Q: What does HSE06@PBE give for SnHf3O8 (Immm)?
A: The calculated smallest valence-to-conduction band gap at the same k-point is 4.560 eV.

Task: estimate the PBEsol result for ErHf2Zr (Pmm2).
Answer: electronic DOS in a window of about ±0.2 eV centered on the Fermi energy 1.819 states/eV per atom, avg. Fermi velocity v_F 1.312 10⁵ m/s, spin polarization near E_F -42.40 % and largest local magnetic moment (spin contribution) 2.575 Bohr magnetons

Q: What does r2SCAN give for Al3BN6Sc2 (Cm) (remark: doubtful)?
A: The directionally averaged hole effective mass (harmonic mean) is 3.742 m₀.

Q: What does PBE give for ordered W0.5Mo1.5NiPt (Pmm2) (remark: doubtful: it includes the strain energy of another functional's geometry)?
A: The E_form is -0.13 eV atom⁻¹.

Q: What does r2SCAN give for C4Ge2Pb3Sn3 (P3m1) (P = 1.5 GPa)?
A: The calculated VBM–CBM gap is 0.00 eV.

When MnPtSb (F-43m) is measured, the net moment is 1.37 μB/atom (at 2 K, by SQUID magnetometry, on a single crystal).
Task: estimate the AM05 result for MnPtSb (F-43m).
Answer: magnetic moment 1.34 Bohr magnetons per atom

Task: estimate the PBE result for LaO3Y (P3m1) ((11-20)-plane biaxial strain: -3.6%).
Answer: unit-cell parameter a 3.748 angstrom, c-axis length 5.829 angstrom, ρ 6.236 g/cm³, mean distance to the closest neighbouring atom 2.294 angstrom, minimum distance from Y to its nearest neighbors 2.195 angstrom and longest Y–neighbour distance in the first coordination sphere 2.252 angstrom

Q: What does PBE give for GeSi3O8 (C2) (at 9 GPa)?
A: The calculated VBM–CBM gap is 4.87 eV.

Q: What does LDA give for As2O6Sr (P-31m) (P = 4 GPa) (remark: without LO-TO splitting)?
A: The highest phonon wavenumber at q = 0 (without LO–TO splitting) is 763 cm⁻¹.

Q: What does PBEsol give for C3InNb4 (P63/mmc) (uniaxial strain ε = +0.8% along [0001])?
A: The mean transverse strain ε_trans is -0.172 %.

Q: What does PBE give for ordered Hf0.5Ti0.5N (P4/nmm) (constrained to the HfScN2 lattice)?
A: The electronic DOS in a window of about ±0.2 eV centered on the Fermi energy is 0.423 states/eV per atom.

As measured, FeP (Pnma) has a formation enthalpy of -117 kJ/mol (298 K).
Task: estimate the r²SCAN+rVV10 result for MnP-type FeP (Pnma) (remark: doubtful: it includes the strain energy of another functional's geometry).
Answer: E_form -0.48 eV atom⁻¹

As measured, In6Se7 (P21) has a volume of 25.55 Å³/atom (diffraction).
Task: estimate the PET-MAD-S 1.6 (machine-learned potential) result for In6Se7 (P21/m).
Answer: volume per atom 26.3 Å³/atom

As measured, unstrained O3PbSn (Fd-3m) has a volume of 15.39 Å³/atom (diffraction).
Q: What does MACE-MPA-0 (machine-learned potential) give for O3PbSn (Amm2) (uniaxial strain ε = -1% along [001])?
A: The volume per atom is 14.3 Å³/atom.

Task: estimate the r²SCAN+rVV10 result for TiIn3O6 (R3).
Answer: electronic DOS in a window of about ±0.2 eV centered on the Fermi energy 0.288 states/eV per atom, spin polarization near E_F 74.67 % and largest local magnetic moment (spin contribution) 0.491 Bohr magnetons

Q: What does CHGNet 0.3.0 (machine-learned potential) give for FeGaO3 (R32) ((11-20)-plane biaxial strain: -2.4%) (remark: not the ground state)?
A: The volume per atom is 10.0 Å³/atom.

Task: estimate the PW91 result for C2Rh6S2Sc (Pm) ((100)-plane biaxial strain: +3%).
Answer: electronic DOS in a window of about ±0.4 eV centered on the Fermi energy 0.542 states/eV per atom

Task: estimate the r2SCAN result for an isolated sheet of Cl6NbRb.
Answer: ionization potential (IP) 8.00 eV

Q: What does r2SCAN give for O6Pb2SnTi (I4mm) ((001)-plane biaxial strain: +1.6%)?
A: The CBM effective mass is 0.33 m₀.

Task: estimate the PBE result for tetragonal O3SrTi (I4/mcm) (remark: doubtful).
Answer: directionally averaged hole effective mass (harmonic mean) 1.517 m₀

Task: estimate the PBEsol result for A15 Cr3Pt (Pm-3n) (Pm-3n starting configuration).
Answer: electronic DOS in a window of about ±0.2 eV centered on the Fermi energy 1.481 states/eV per atom

Q: What does r2SCAN give for Pd4Si3Sn2 (Amm2)?
A: The electronic DOS in a window of about ±0.2 eV centered on the Fermi energy is 0.388 states/eV per atom.

Task: estimate the PBEsol result for ordered Si0.5Ge0.5 (C2/m).
Answer: directionally averaged hole effective mass (harmonic mean) 0.136 m₀

Q: What does PET-OMat-S (machine-learned potential) give for PbSe2Sn (R-3m) (uniaxial strain ε = +2.4% along [11-20])?
A: The strain energy is 2.080 meV atom⁻¹ and the stress along the uniaxial loading direction (positive for tension) is 0.988 GPa.